Simulation summary

When a neutral vacant Cs site (3-fold site) in anti-PbCl2-type Cs2Se (24-atom supercell) is calculated with PBEsol (remark: doubtful: the moment doesn't fit the electron count, so bands are partly filled on this k-mesh), the calculated largest eigenvalue gap in the neighborhood of the Fermi level is 1.930 eV and the calculated ε(lowest unoccupied) − ε(highest occupied) is 0.000 eV.
We ran PBEsol on Sb-site Si (site 3 of 4) in a sheet of Sb6SSe4Te4 (x_Si = 16.7%) and found that its calculated largest eigenvalue gap in the neighborhood of the Fermi level is 0.262 eV and its calculated ε(lowest unoccupied) − ε(highest occupied) is 0.000 eV.
When a neutral As vacancy in zinc-blende AlAs (F-43m) (32-atom cell) is calculated with r2SCAN0, the calculated largest eigenvalue gap in the neighborhood of the Fermi level is 1.942 eV and the calculated ε(lowest unoccupied) − ε(highest occupied) is 0.000 eV. Experiment gives undoped AlAs (F-43m) a band gap of 2.16 eV (approximate).
When neutral antisite Si on the Sn sublattice in rhombohedral ordered Sn0.2Si0.8C (R3m, #160) (40-atom supercell) is calculated with HSE06@PBE, the calculated largest eigenvalue gap in the neighborhood of the Fermi level is 2.208 eV and the calculated ε(lowest unoccupied) − ε(highest occupied) is 2.208 eV.
When a two-dimensional (2D) nanosheet of ordered VCl1.5Br1.5 is calculated with PBE, the calculated largest eigenvalue gap in the neighborhood of the Fermi level is 1.193 eV and the calculated ε(lowest unoccupied) − ε(highest occupied) is 0.000 eV.
We ran PBE on Si-site In in cubic HfSiO4 (F-43m, #216) (site fraction 1/4) and found that its calculated largest eigenvalue gap in the neighborhood of the Fermi level is 4.215 eV and its calculated ε(lowest unoccupied) − ε(highest occupied) is 0.000 eV. Measurements on undoped HfSiO4 (amorphous) find a band gap of 6.0 eV.
We ran PW91 on P-site Sn in cristobalite-type BPO4 (site fraction 1/5) and found that its calculated largest eigenvalue gap in the neighborhood of the Fermi level is 4.569 eV and its calculated ε(lowest unoccupied) − ε(highest occupied) is 0.019 eV.
When cubic ordered BaZr0.5Ti0.5O3 (Fm-3m, #225) is calculated with PBE, the calculated largest eigenvalue gap in the neighborhood of the Fermi level is 2.288 eV and the calculated ε(lowest unoccupied) − ε(highest occupied) is 2.288 eV. Experiment gives BaZr0.5Ti0.5O3 (alloy, Pm-3m) a band gap of 3.3 eV (diffuse reflectance).